Crystal & Space group & System & Functional & Volume per atom [Å3/atom] & measured \\
\hline
ferroelectric LiNbO3 & R3c & - & PET-MAD-S 1.6+D3(BJ) (machine-learned potential) & 10.4 & volume 10.55 Å³/atom (diffraction) \\
hexagonal Mg2Ni & - & +0.75% biaxial strain in the (10-10) plane & DFT-PBEsol & 16.8 & unstrained Mg2Ni (P6222): volume 17.17 Å³/atom (diffraction) \\
La2Pd2ZnSn & Pc & - & DFT-r2SCAN & 23.9 & - \\
Pd2Ir2GeSi3 & Pm & - & PET-OMat-S (machine-learned potential) & 15.3 & - \\
Sc2GaN3 & P-3m1 & - & DFT-PBEsol & 10.6 & - \\
Mn3AuZn2 & Cmmm & +1.6% uniaxial strain along [001] & MACE-MPA-0 (machine-learned potential) & 14.7 & - \\
ordered Mg0.5Zn0.5O & R-3m & -1% biaxial strain in the (0001) plane & DFT (LDA) & 9.1 & - \\
Zr2CN & R-3m & - & RPBE & 12.8 & - \\
Li4Fe4As3Bi & P4mm & - & DFT-PBEsol & 15.1 & - \\
CuAu-ordered GaP0.5As0.5 & - & +1% biaxial strain in the (100) plane & DFT (LDA) & 21.2 & - \\
B2 RhAl & - & - & PET-MAD-S 1.6 (machine-learned potential) & 13.2 & - \\
BaCo4As6 & C2/c & - & DFT-PBE & 17.5 & - \\
ScCrB4 & Pmmm & - & MACE-MPA-0 (machine-learned potential) & 8.6 & - \\
Tm3Ni6Ga2 & Im-3m & - & DFT-PBE & 15.6 & - \\
Cs2AgSbCl6 double perovskite & Fm-3m & +1.5% biaxial strain in the (001) plane & PET-OMat-S (machine-learned potential) & 32.3 & unstrained Cs2AgSbCl6 (Fm-3m): volume 30.32 Å³/atom (213 K, diffraction) \\
Li2SrNb2O7 & Cmcm & +1.5% biaxial strain in the (001) plane & DFT-PBE & 12.3 & unstrained Li2SrNb2O7 (Cmcm): volume 11.74 Å³/atom (diffraction) \\
SiTi & I-4m2 & - & LAK & 16.2 & - \\
TiGeC2 & P63mc & +1.6% biaxial strain in the (0001) plane & DFT (LDA) & 12.5 & - \\
GeSi2 & Imm2 & - & PET-OMAD-S (machine-learned potential) & 20.8 & - \\
cuprite-type Ag2O & - & - & MACE-MPA-0 (machine-learned potential) & 18.8 & volume 17.50 Å³/atom (diffraction) \\
Gd2Re3Os & P63/mmc & - & PBE+U & 18.8 & - \\
Sc2C & P-3m1 & - & PET-OMat-S (machine-learned potential) & 18.1 & - \\
SiC & P63mc & - & GFN1-xTB (tight binding) & 11.3 & SiC (R3m): volume 10.35 Å³/atom (diffraction) \\
Li2AuSn & F-43m & +1.2% biaxial strain in the (111) plane & rev-vdW-DF2 & 17.9 & unstrained Li2AuSn (F-43m): volume 16.68 Å³/atom (diffraction) \\
PbSb2O6 & P-31m & +1.6% biaxial strain in the (10-10) plane & DFT-PBEsol & 15.0 & unstrained PbSb2O6 (P-31m): volume 14.54 Å³/atom (diffraction) \\
BiAlO3 & Pmm2 & at 12 GPa & DFT-PBE & 11.2 & - \\
ordered Si0.5Sn0.5 & Cm & - & DFT-PBEsol & 26.6 & - \\
Sr2ZnOsO6 & Fm-3m & - & MACE-MPA-0 (machine-learned potential) & 12.9 & - \\
Zr4Nb2CN5 & Pm & +1% biaxial strain in the (100) plane & DFT-PBEsol & 11.6 & - \\
Al2Ga2P2AsSb & Cm & -1% biaxial strain in the (100) plane & PET-MAD-S 1.6 (machine-learned potential) & 22.7 & - \\
ordered Mg1.5Cd1.5Sb2 & P-42m & - & PET-OMat-S (machine-learned potential) & 31.2 & - \\
LaLuS3 & P21/m & - & DFT-PBE & 24.8 & - \\